DFT (r2SCAN) run on rhombohedral RbK2Mg3H9 [R-3m] finished: electron mass (in the ab plane) = 0.40 m_e, electron mass (along c) = 0.52 m_e
hybrid DFT (HSE06) run on triclinic C10H12BrNO4 [P-1] finished: calculated least direct gap = 4.13 eV, calculated band gap with spin-orbit coupling = 4.10 eV
r2SCAN+rVV10 shifted to the HSE06 gap run on Ca2SnS4 [Pnma] finished: onset of direct absorption at 1 per μm = 3.50 eV, calculated onset above band gap = 0.05 eV, onset of direct absorption at 10 per μm = 4.00 eV, direct absorption at 589 nm = 0.00 per μm, efficiency of an ideal solar cell 0.5 μm thick by direct absorption = 1.3 %
DFT (r2SCAN) run on tetragonal LaY4Au5 [P4/mmm] finished: interband ε2 (3 eV) = 6.0, interband ε2 (5 eV) = 7.3
DFT (r2SCAN) run on rhombohedral Lu3Mg2MnS8 [R-3m] finished: calculated whole band gap of the insulating spin = 2.14 eV
r2SCAN+rVV10 run on monoclinic GdNpCl6 [C2] finished: electrons per atom (filled shells, Cl 3p) = 5.4, band centre from the valence band top (filled shells, Cl 3p) = -3.72 eV
DFT (r2SCAN) run on Mg5GaSn4 [P4/mmm] finished: mean Bader basin volume (Mg) = 7.7 Å³, mean Bader basin volume (Ga) = 33.6 Å³, mean Bader basin volume (Sn) = 38.2 Å³
DFT (r2SCAN) run on BaPt2InSn [P21/m] finished: resistivity times mean free path along worst axis = 27.3 ×10⁻¹⁶ Ω m²
DFT (r2SCAN) run on LiBa3Os2O9 [P63/mmc] finished: states at the Fermi level = 0.30 per eV per atom
r2SCAN+rVV10 run on monoclinic Cu2(NO3)4·5H2O [C2/c] finished: nearest neighbours (H–O) = 0.97 Å, nearest neighbours (N–O) = 1.22 Å, nearest neighbours (Cu–O) = 1.95 Å
DFT (r2SCAN) run on tetragonal Ti4Ru5Sn [P4/mmm] finished: resistivity times mean free path along worst axis = 320 ×10⁻¹⁶ Ω m²
r2SCAN+rVV10 run on cubic inverse perovskite Sr3GeO finished: shear modulus = 43.1 GPa, Young's modulus = 102 GPa, Poisson ratio = 0.18, density = 4.61 g/cm³, hydrostatic bulk modulus = 53.2 GPa, universal anisotropy index = 0.03
r2SCAN+rVV10 run on monoclinic C5H9NO3 [P21/c] finished: volume = 8.0 Å³ per atom; vs observed: volume = 9.24 Å³/atom (150 K, diffraction)
r2SCAN+rVV10 shifted to the HSE06 gap run on monoclinic LiSrBrCl2 [P21/m] finished: refractive index at long wavelengths = 1.68, electronic permittivity = 2.82, refractive index at 589 nm = 1.70, birefringence at long wavelengths = 0.012, birefringence at 589 nm = 0.012, Abbe number = 43
DFT (r2SCAN) run on rhombohedral SrCu2In [R-3m] finished: mean Bader charge (Sr) = 1.38 e, mean Bader charge (Cu) = -0.53 e, mean Bader charge (In) = -0.32 e
DFT (r2SCAN) run on trigonal ZrTiSnC [P-3m1] finished: elastic constant (C11) = 259 GPa, elastic constant (C12) = 67.4 GPa, elastic constant (C13) = 87.1 GPa, elastic constant (C33) = 255 GPa, elastic constant (C44) = 94.7 GPa, elastic constant (C14) = -7.3 GPa
r2SCAN+U run on orthorhombic CaCrF5 [P212121] finished: field gradient Vzz (Ca) = -3.51 ×10²¹ V/m², field gradient's asymmetry (Ca) = 1, quadrupole coupling size (Ca) = 3.46 MHz, highest NQR line (Ca) = 0.663 MHz, field gradient Vzz (Cr) = -4.92 ×10²¹ V/m², field gradient's asymmetry (Cr) = 0.14
r2SCAN+rVV10 run on trigonal C6H16ClN [P31c] finished: gap slope with pressure = 329 meV/GPa, calculated gap slope with log volume = -4.23 eV, calculated least direct gap slope with log volume = -4.81 eV, hydrostatic bulk modulus = 12.9 GPa
DFT (r2SCAN) run on hexagonal BiSc4N3 [P63/mmc] finished: nearest neighbours (Sc–N) = 2.17 Å, nearest neighbours (Bi–Sc) = 3.11 Å
DFT (r2SCAN) run on trigonal Co2RhIr2 [P-3m1] finished: states at the Fermi level = 0.99 per eV per atom
r2SCAN+rVV10 run on orthorhombic ThTe3 [Cmcm] finished: electron effective mass = 0.33 electron masses
DFT (r2SCAN) run on orthorhombic Tb2Ni2Zn [Immm] finished: resistivity times mean free path along worst axis = 22.0 ×10⁻¹⁶ Ω m²
r2SCAN+U run on monoclinic AgFeGe2O6 [C2/c] finished: electron density of states mass = 14 m_e, effective density of conduction states at 300 K = 1.3e+21 per cm³, distance to the next conduction band of its spin = 0.00 eV, hole mass = 10 m_e, hole density of states mass = 11 m_e, effective density of valence states at 300 K = 9.2e+20 per cm³
DFT (r2SCAN) run on monoclinic LaAsO [P21/m] finished: interband ε2 (3 eV) = 5.0, interband ε2 (5 eV) = 8.7
DFT (r2SCAN) run on orthorhombic GaAm3O6 [Cmc21] finished: nearest neighbours (Ga–O) = 1.83 Å, nearest neighbours (Am–O) = 2.26 Å
r2SCAN+rVV10 run on monoclinic CsK2OsBr8 [P2/m] finished: magnetisation = 0.008 T
DFT (r2SCAN) run on AgAu3Ga [P21/m] finished: permittivity at 633 nm (ε1) = -18, permittivity at 633 nm (ε2) = 14
r2SCAN+U run on monoclinic Sr2NpMoO6 [P21/c] finished: volume = 14.3 Å³ per atom
DFT (r2SCAN) run on tetragonal MnAl3 [P42/mnm] finished: interband ε2 (3 eV) = 20, interband ε2 (5 eV) = 13
DFT (r2SCAN) run on hexagonal ScTiZn6 [P-6m2] finished: mean Bader basin volume (Sc) = 11.0 Å³, mean Bader basin volume (Ti) = 11.6 Å³, mean Bader basin volume (Zn) = 16.5 Å³
DFT (r2SCAN) run on rhombohedral Hf2Ta5Fe6 [R-3m] finished: bulk modulus = 168 GPa
r2SCAN+U run on tetragonal GdFeO4 [I41/amd] finished: site moments (Gd) = 6.88 μB, site moments (Fe) = 2.42 μB, site moments (O) = 0.04 μB